Simulation summary

AgCaPO4(111) surface (space group Cmcm) | DFT-r2SCAN | ionization potential 5.1 eV
Al2PbSi2O8 (space group P-3) | DFT-r2SCAN | mean surface energy of the equilibrium shape 0.70 J/m² | share of the equilibrium shape on its main form of face 51 % | flatness of the equilibrium shape 2.06 | elongation of the equilibrium shape 1 | sphericity of the equilibrium shape 0.79 | formation energy of a 5 nm particle -2.803 eV per atom
RaAg2GeS4 (space group P3121) | r2SCAN+rVV10 | net moment 0.0 μB per atom
Hf5NbC6 (space group P3112) | DFT-r2SCAN | volume 12 Å³ per atom
Nb7Pd4Pt12Au4 (space group C2/m) | DFT-r2SCAN | shear modulus 86 GPa | Young's modulus 229 GPa
TiSn2O4 (space group P42/mbc) | DFT-HSE06 | volume 15 Å³ per atom
Sn2HfY2Pb6Te13 (space group P-1) | r2SCAN+rVV10 | net moment 0.0 μB per atom
W2SnHfY2O12 (space group P2) | DFT-HSE06 | theoretical least direct gap 1.60 eV
Mo7Se8 (space group P-1) | DFT-r2SCAN (remark: the magnetic order is undecided) | net moment 0.1 μB per atom
AuSc23Se24S24 (space group P1) | DFT-r2SCAN | bulk modulus 53 GPa
Mn3Fe3Ga2 (space group Pmmm) | DFT-r2SCAN | energy of formation -0.1 eV per atom
Fe3Co2B3 (space group I-42m) | DFT-r2SCAN | shear modulus 116 GPa | Young's modulus 297 GPa
HfSiAs(001) surface (space group P4/nmm), slab: large | RPBE | adsorption energy of H by RPBE -0.22 eV | adsorption energy of OH by RPBE 0.33 eV | adsorption energy of H less that of OH by RPBE -0.55 eV
MgCs2Te2 (space group P42/mcm) | r2SCAN+rVV10 | shear modulus 6 GPa | Young's modulus 16 GPa
full-Heusler SnHfNi2(110) surface (space group Fm-3m) | DFT-r2SCAN (remark: on (110), C next to Hf, H to Hf and Ni) | barrier to splitting gaseous CH4 in r2SCAN 0.49 eV | barrier to splitting adsorbed CH4 in r2SCAN 0.77 eV | transition-state energy for splitting CH4 in r2SCAN 0.49 eV | energy of CH4's fragments side by side in r2SCAN -0.50 eV
double perovskite Sr2AlTaO6 (space group Fm-3m) | G0W0 with spin-orbit coupling | theoretical band gap 5.9 eV
chalcopyrite Ga0.5Al0.5P | DFT-r2SCAN | density 3.23 g/cm³ | energy above competing phases 4 meV/atom | cohesive energy 3.93 eV/atom
ZrZn2Te4 (space group R-3m) | DFT-r2SCAN | net moment 0.0 μB per atom
MoWMg2N4 (space group Pbcm) | DFT-HSE06 | theoretical least direct gap 2.04 eV
Zr6Pd16Si7 (space group R3m), (10-11) surface | DFT-r2SCAN | surface energy 1.6 J/m²
Ti3B16O6N16 (space group P-3) | DFT-HSE06 | theoretical band gap 1.9 eV
Al4Fe3Mn (space group P4/mmm) | DFT-r2SCAN | net moment 0.1 μB per atom
Ca3C24F2 (space group P6/mmm) | r2SCAN+rVV10 | shear modulus 90 GPa | Young's modulus 224 GPa
Mo3V2O12 (space group Pbcn) | r2SCAN+U | volume 17 Å³ per atom
LiInTe (space group P4/nmm), (102) surface | r2SCAN+rVV10 | surface energy 0.3 J/m²
BaSrPb2O6 (space group Pmn21) | DFT-r2SCAN | net moment 0.0 μB per atom
stibioclaudetite (SbAsO3) (space group P21/c) | r2SCAN+rVV10 | density 5.12 g/cm³ | energy above competing phases -15 meV/atom | cohesive energy 4.27 eV/atom
AlGaO3 (space group R-3) | DD-r2SCANH with spin-orbit coupling | theoretical band gap 7.7 eV [observed: AlGaO3 (alloy, R-3c): band gap 6.45 eV (film, XPS energy-loss onset)]
Pd2NiTi (space group P4/mmm), neutral nickel vacancy defect, Ni-rich growth conditions | DFT-r2SCAN | defect formation energy 1.6 eV
Be4W3Ti3Si2(113) surface (space group Amm2) | DFT-r2SCAN | surface energy 3.0 J/m²
Mg2SrAs2 (space group Pnma) | DFT-HSE06 | theoretical band gap 2.1 eV
K2V3O8 (space group P4bm), ion: Cu, by: interstitial, directions: 1 | r2SCAN+U (on a learned potential's structures, which DFT didn't relax again where its forces were small, with any size correction from that potential's own relaxations) | migration barrier for interstitial Cu along the easiest path 1.13 eV